DFT results

Task: estimate the EV93 result for InSbGeS4 (R3m).
Answer: orientationally averaged effective hole mass (harmonic average) 0.984 mₑ

Task: estimate the r²SCAN result for In3Ga2As5 (Imm2).
Answer: ρ_calc 5.467 g/cc, mean nearest-neighbor separation 2.516 Å, lattice parameter along the a axis 4.187 Å, cell length b 20.94 Å, cell length c 5.949 Å and mean In–neighbor distance (4 nearest neighbors) 2.632 Å

Q: What does r²SCAN give for Ca4CdAs (P4/mmm)?
A: The average DOS within approximately ±0.2 eV of the Fermi level is 0.411 states/eV per atom, the direction-averaged Drude plasma frequency is 2.708 eV, the ab-plane unscreened plasma frequency is 3.159 eV, the c-axis Drude plasma frequency is 1.424 eV, the (ρλ)_avg over directions is 32.74 10⁻¹⁶ Ω m² and the in-plane ρλ product is 24.89 10⁻¹⁶ Ω m².

Q: What does OFR2 give for MgH4O2Cl2 (C2/m)?
A: The mean atomic volume is 12.0 Å³/atom.
In the lab, it shows a volume of 12.65 Å³/atom (298 K, diffraction).

Task: estimate the r²SCAN result for Rh2PtCoAl4 (R-3m).
Answer: mean atomic volume 13.2 Å³/atom

Task: estimate the CAM-B3LYP result for Cd3Be2SeTe4 (I-4m2).
Answer: mean atomic volume 28.6 Å³/atom

Task: estimate the PBEsol result for ZnHg3S3Te (Pmn2_1).
Answer: G_Hill 17.44 GPa, Young's modulus E in the Hill approximation 47.48 GPa, Poisson's ratio (Voigt–Reuss–Hill average) 0.361, speed of sound (longitudinal, polycrystalline) 3.341 km s⁻¹, shear sound speed (polycrystalline) 1.556 km s⁻¹ and Debye temperature (elastic) 176.8 K

Q: What does LDA (VWN) give for SrNi2Si2 (I4/mmm) (under biaxial strain of -2.4% in the (001) plane)?
A: The calculated bandgap is 0.00 eV.

Task: estimate the r²SCAN result for LaAgNiZn (R3m).
Answer: formation enthalpy -0.25 eV atom⁻¹

Task: estimate the LDA result for CdI2-type HfSe2 (ε_[1-100] = +0.8%, uniaxial).
Answer: softest optical mode frequency at q = 0 (negative if unstable) 100.5 cm-1

Task: estimate the WC result for MgAg2SnTe4 (I-4) (remark: without LO-TO splitting).
Answer: maximum zone-center phonon frequency (no LO-TO splitting) 256 cm-1

Q: What does PET-OMAD-S+D3(BJ) (machine-learned potential) give for K2NaSbS2Se2 (Fmm2)?
A: The B_0 is 24 GPa.

Q: What does r²SCAN give for Ba2Y2AgAuSe2Te4 (Amm2)?
A: The ρ_calc is 6.478 g/cc, the mean nearest-neighbor separation is 2.856 Å, the lattice parameter along the a axis is 11.01 Å, the cell length b is 4.454 Å, the cell length c is 14.90 Å and the avg. NN distance at the Ba site (2 neighbors) is 3.318 Å.

Q: What does WC give for TiCu3 (P4/mmm)?
A: The average DOS within approximately ±0.2 eV of the Fermi level is 0.683 states/eV per atom and the average Fermi velocity is 4.450 10⁵ m/s.

Q: What does LDA give for AgNi (Pm-3m)?
A: The average DOS within approximately ±0.2 eV of the Fermi level is 1.573 states/eV per atom, the average Fermi velocity is 2.020 10⁵ m/s, the DOS spin polarization near E_F is -47.23 % and the highest spin moment of any atom is 0.201 Bohr magnetons.

Q: What does HSE06 give for Y6As2PSb3 (C2/m)?
A: The calculated bandgap is 0.00 eV.

Task: estimate the PET-MAD-S 1.6 (machine-learned potential) result for BeZn3Se4 (I-42m).
Answer: softest optical mode frequency at q = 0 (negative if unstable) 82.23 cm-1

Task: estimate the r2SCAN+D3(BJ) result for In2BiSbS2 (Cm) (ε_[010] = -3%, uniaxial) (remark: without LO-TO splitting).
Answer: maximum zone-center phonon frequency (no LO-TO splitting) 282 cm-1

Q: What does r2SCAN-L give for BaPdAgCd (R3m) (using the BaPdAgIn cell parameters)?
A: The average DOS within approximately ±0.2 eV of the Fermi level is 0.435 states/eV per atom and the average Fermi velocity is 6.112 10⁵ m/s.

Task: estimate the HSE12s result for Fe2Ni (C2/m).
Answer: average DOS within approximately ±0.4 eV of the Fermi level 0.272 states/eV per atom, DOS spin polarization near E_F -21.25 % and highest spin moment of any atom 3.477 Bohr magnetons

Q: What does mBEEF give for BaCaTiSnO6 (F-43m) (remark: doubtful: the cell and its end members may not have kept one structure)?
A: The ΔH_mix relative to Ba2TiSnO6 (Fm-3m) and Ca2TiSnO6 (Fm-3m) is 14.44 meV per atom.

Q: What does MACE-MPA-0 (machine-learned potential) give for Mg4IrCuIn2 (P-6m2)?
A: The C44 is 28.01 GPa, the Poisson's ratio (Voigt–Reuss–Hill average) is 0.321, the speed of sound (longitudinal, polycrystalline) is 4.098 km s⁻¹, the shear sound speed (polycrystalline) is 2.107 km s⁻¹ and the Debye temperature (elastic) is 259.4 K.

Task: estimate the ωB97X result for BaCa2Bi2 (P-3m1).
Answer: calculated bandgap 5.33 eV

Task: estimate the HSE06 result for SrLuAgSe3 (Cmcm).
Answer: calculated bandgap 2.17 eV